HgMg3S4 (P-4m2) by DFT-PBEsol => εs 9.1
La3YSc4S12 (Pm) by DFT-PBEsol => εs 22.8
calcium metagermanate perovskite (Pnma), +1% [001] uniaxial strain, lateral dimensions fixed by DFT-PBEsol => εs 20.4; vs observed: CaGeO3 (perovskite, Pnma): static permittivity = 25 (approximate, decompressed high-pressure phase, infrared reflectivity)
MgTlF3 (Pm-3m), at 8 GPa by DFT-PBEsol => εs 13.2
Hf1 O6 Sn1 Ti1 (P312), at p = 4.5 GPa by DFT (r2SCAN) => εs 28.4
rock salt lead monotelluride by DFT (LDA) (remark: doubtful) => εs 154.5; vs observed: static permittivity = 400 (Lyddane-Sachs-Teller relation with measured phonon frequencies)
Rb2KTcO4 (I-4), at 2.5 GPa by DFT-PBEsol (remark: doubtful) => εs 7.9
CsTlO2 (R-3m), -2.25% biaxial strain in the (0001) plane, other dimensions held by DFT (r2SCAN) => εs 14.5
C2 In1 O6 Rb1 (R-3) by r2SCAN+D3(BJ) => εs 6.9
Ba1 H3 I1 Sr1 (C2/m) by DFT (r2SCAN) => εs 11.9
Cs2 K1 Rb1 Te2 (P-4m2) by r2SCAN+D3(BJ)-ATM => εs 5.9
SrSnF6 (P312), +3.6% shear strain between [11-20] and [1-100] by DFT (r2SCAN) => εs 6.0